According to MACE-MPA-0 (machine-learned potential), C4MoSiTi2 (P3m1, no. 156) (under biaxial strain of -2% in the (0001) plane) has a volume of 12.1 Å³ per atom.

According to r2SCAN, BaO6Sb4 (P4/mmm, no. 123) has a volume of 15.9 Å³ per atom.

At the BEEF-vdW level, CuHfPd (I4mm, no. 107) shows a volume of 16.5 Å³ per atom.

At the r2SCAN level, Ca2GeSiSr2 (Imma, no. 74) (under biaxial strain of +3% in the (001) plane) shows a volume of 32.6 Å³ per atom.

According to r2SCAN+SOC, PbS2Sn (P4/mmm, no. 123) has a volume of 25.5 Å³ per atom.

At the EAM (force field) level, Ag5AlPd (P1, no. 1) shows a volume of 16.5 Å³ per atom.

According to HISS, Nb6WPd (I4/mmm) has a volume of 17.1 Å³ per atom.

At the r2SCAN level, As4BeCuSn2 (I-4, no. 82) shows a volume of 23.0 Å³ per atom.

According to HSE06, Au5Mg3PdZn3 (Imm2, no. 44) ([100] axis strained uniaxially by +1.5%) has a volume of 16.4 Å³ per atom.

Experimentally, LaO3Ti (Pm-3m) has a volume of 12.05 Å³/atom (diffraction). At the PET-MAD-S 1.6 (machine-learned potential) level, cubic LaO3Ti shows a volume of 12.1 Å³ per atom.

According to PBEsol, MgGa2O4 (Cmce) has a volume of 10.9 Å³ per atom.

According to PET-OMAD-S (machine-learned potential), Ga2Rh2Sn (P-3m1, no. 164) has a volume of 16.7 Å³ per atom.

At the HSE06 level, Al3Co2Cu (P4/mmm, no. 123) (under biaxial strain of +1.5% in the (100) plane) shows a volume of 12.0 Å³ per atom.

According to rev-vdW-DF2, S3SeTaW (R3m, no. 160) has a volume of 19.1 Å³ per atom.

According to PBEsol, Cd2H6Sr (C2/m, no. 12) has a volume of 15.8 Å³ per atom.

According to r2SCAN, B4CrFe (P6/mmm, no. 191) (remark: doubtful: it relaxed to a cell whose proportions differ from the given one's by over 8%) has a volume of 8.0 Å³ per atom.